Calculated properties

silicon carbide (P3m1, No. 156) by GFN1-xTB (tight binding) → theoretical minimum vertical band gap 2.930 eV [lab value: SiC (3C, F-43m): smallest direct gap 5.8 eV (X5v-X1c critical point transition, assigned with band calculation, reflectivity)]
Cd1 Mg1 S1 Se1 (P3m1, No. 156), under biaxial strain of -1.2% in the (101̄0) plane by HSE06@PBE → theoretical band gap 2.19 eV
trigonal selenium (P3₁21, No. 152), under biaxial strain of +3% in the (0001) plane by LDA (remark: doubtful: it relaxed to a cell whose proportions differ from the given one's by over 8%) → average volume per atom 23.9 A^3/atom [lab value: unstrained Se (P3121): volume 27.26 Å³/atom (diffraction)]
Cu1 Sn4 (Ccce, No. 68), under biaxial strain of -1.5% in the (010) plane by PBEsol → density of states within about 0.2 eV of the Fermi energy 0.449 states/eV per atom